First-principles data

formula, space group, case, expt., functional, remark, result
CsPbCO3H, "P-6m2, no. 187", -, -, DFT (LDA), -, computed lowest direct bandgap 0.743 eV
RbZnInCl6, P312, -, -, GW (G0W0@r2SCAN), -, computed lowest direct bandgap 6.538 eV
GeO2 (germanium dioxide), "P2_1, no. 4", -, "GeO2 (rutile, P42/mnm): band gap = 4.68 eV", hybrid DFT (HSE06), -, computed lowest direct bandgap 5.437 eV
Au2Se, "Pn-3m, no. 224", -, -, hybrid DFT (HSE06), -, computed lowest direct bandgap 2.737 eV; harmonic average of the effective mass of holes over crystal directions 0.692 mₑ; Hill shear modulus 4.79 GPa; aggregate Young's modulus Y (VRH) 13.99 GPa; elastic tensor component C11 63.72 GPa; elastic tensor component C12 56.83 GPa
C3H6CrN2O6, "P2_1/m, no. 11", -0.75% biaxial strain in the (001) plane, -, r2SCAN+rVV10, -, computed lowest direct bandgap 1.579 eV
SrSbS4, "P-1, no. 2", -1.5% biaxial strain in the (001) plane, -, hybrid DFT (HSE06), -, computed lowest direct bandgap 1.821 eV
Pb2BiNbO6, C2/m, -, -, M06-SX, -, computed lowest direct bandgap 3.240 eV; median energy of optical transitions 6.927 eV
KRb2Ag3BiSb, "R3m, no. 160", -, -, DD-RSH-CAM, -, computed lowest direct bandgap 1.962 eV
C10H6S2, "P-1, no. 2", -, -, HSE06+D3, -, computed lowest direct bandgap 3.352 eV
Mg2FeH6, Fm-3m, +4.5% shear strain between [110] and [001], -, TPSS, -, computed lowest direct bandgap 2.084 eV
O3-sodium cobalt oxide, -, -0.5% uniaxial strain along [1-100], -, HSE03, -, computed lowest direct bandgap 3.938 eV
BeZnSeTe, Pmm2, "-3% biaxial strain in the (010) plane, other dimensions held", -, evGW@r2SCAN, -, computed lowest direct bandgap 2.602 eV
RbSeO4F, "P-1, no. 2", -, -, PBEsol+D3, -, computed lowest direct bandgap 2.876 eV
CdO (cadmium oxide), "P6_3mc, no. 186", -, "CdO (rock salt, Fm-3m): smallest direct gap = 2.3 eV", r2SCAN0, -, computed lowest direct bandgap 1.873 eV
Cd2InSbO6, R3, +0.75% uniaxial strain along [0001], -, hybrid DFT (HSE06), -, computed lowest direct bandgap 2.375 eV; harmonic average of the effective mass of holes over crystal directions 2.295 mₑ; strain-induced change in total energy 0.280 meV per atom; applied uniaxial stress (σ > 0 for tension) 1.131 GPa
In6S7 (hexaindium heptasulfide), "P2_1/m, no. 11", -, "band gap = 0.64 eV (single crystal, electrical conductivity and Hall coefficient against temperature)", M08-SO, "doubtful: the step to a band edge, which was taken from another method's bands, may not hold here", computed lowest direct bandgap 2.697 eV